First-principles data

[PBEsol] Ag3NO4 [P-43m, cubic] (remark: without LO-TO splitting): highest optical phonon frequency at Γ = 831 cm-1
[PET-MAD-S 1.6 (machine-learned potential)] Sb2O3 [Pccn], -0.75% uniaxial strain along [001]: volume = 17 Å^3/atom; vs experiment: unstrained Sb2O3 (Pccn): volume 16.56 Å³/atom (diffraction)
[TPSS] HfSi3O8 [C2/m]: calculated lowest direct bandgap = 3.630 eV
[WC] Hf2VNi3 [R-3m, rhombohedral]: average DOS within approximately ±0.2 eV of the Fermi level = 1.169 states/eV per atom
[HSE06] Zr2OsSi2 [C2/m] (remark: without LO-TO splitting): highest optical phonon frequency at Γ = 459 cm-1
[evGW0@r²SCAN] Zn4SiGe3O12 [Cm, monoclinic], (010) in-plane biaxial strain of +3%: calculated E_gap = 5.9 eV
[HSE06+D3] Hf2ZrSe6 [R-3, rhombohedral]: calculated E_gap = 1.1 eV
[LDA] CdMnTe2 [Cm, monoclinic], +2% (001) biaxial strain, out-of-plane dimension fixed: magnetic moment = 0.0 Bohr magnetons per atom
[rVV10] NbSnPt2S8 [P2/m, monoclinic]: E_f = -0.6 eV atom⁻¹
[HSE06] β-cristobalite-type germanium dioxide [I-42d, tetragonal]: calculated lowest direct bandgap = 6.031 eV; vs experiment: GeO2 (rutile, P42/mnm): optical gap 5.35 eV (direct-allowed transition)
[HSE06+D3(BJ)] HfZr2VTe8 [P2/m, monoclinic]: magnetic moment = 0.1 Bohr magnetons per atom
[vdW-DF3-opt1] C7H4I2O [P21]: CBM effective mass = 3.05 mₑ
[PBEsol] LiNbRhGa [F-43m, cubic]: orientationally averaged effective hole mass (harmonic average) = 0.254 mₑ, G_Hill = 82.20 GPa, isotropic Young's modulus in the Voigt–Reuss–Hill (VRH) scheme = 211.9 GPa, elastic modulus C11 = 228.3 GPa, elastic modulus C12 = 136.4 GPa
[r²SCAN] Al8P7As [Fmm2], on the lattice of Ga8P7As: CBM effective mass = 0.31 mₑ
[PBEsol] ordered W0.75Mo0.25O3 [Pmmm, orthorhombic]: E_f = -2.1 eV atom⁻¹
[HSE03] Mn4Pd5 [I4/mmm, tetragonal], keeping the Mn4Co5 lattice: average DOS within approximately ±0.2 eV of the Fermi level = 0.701 states/eV per atom
[HSE12s] Ba4AgAu2Bi [R3m], R3m order with 50% unlike pairs: calculated E_gap = 0.0 eV
[r²SCAN] Sr2LuSbO6 [C2/m, monoclinic]: G_Hill = 74.77 GPa, isotropic Young's modulus in the Voigt–Reuss–Hill (VRH) scheme = 193.0 GPa, Poisson's ratio (Voigt–Reuss–Hill average) = 0.291, longitudinal wave speed cL in a polycrystal = 6.093 km/s, polycrystalline shear wave velocity = 3.310 km/s
[HSE03] Cu4MnTe4 [I-42m, tetragonal]: magnetic moment = 0.4 Bohr magnetons per atom
[PBEsol] Sr3PbO4 [Pm-3m, cubic], keeping the Sr3CaO4 lattice: Poisson's ratio (Voigt–Reuss–Hill average) = 0.286, longitudinal wave speed cL in a polycrystal = 5.395 km/s, polycrystalline shear wave velocity = 2.951 km/s, Debye temperature from elastic constants = 387.4 K
[PBEsol] GaInO3 [P2/m]: density = 4.340 g/cm³, mean nearest-neighbour distance = 1.864 Å, a-axis length = 5.039 Å, cell parameter along the b axis = 3.289 Å, c lattice constant = 10.74 Å, β (conventional cell) = 91.91 °
[PET-MAD-S 1.6 (machine-learned potential)] Sr2TaO4 [I4/mmm], -1.5% uniaxial strain along [100]: strain energy per atom = 2.666 meV/atom, uniaxial normal stress (compression negative) = -3.989 GPa
[r²SCAN] CaBiSe2Br [C2/m, monoclinic], (001) in-plane biaxial strain of -0.75%: orientationally averaged effective hole mass (harmonic average) = 1.758 mₑ, strain energy per atom = 0.793 meV/atom, ⟨σ∥⟩ (tension positive) = -0.509 GPa
[LDA (VWN)] TiCoCuZn [F-43m, cubic]: average DOS within approximately ±0.2 eV of the Fermi level = 0.944 states/eV per atom, mean Fermi velocity ⟨vF⟩ = 2.769 10⁵ m/s, highest spin moment of any atom = 0.000 μ_B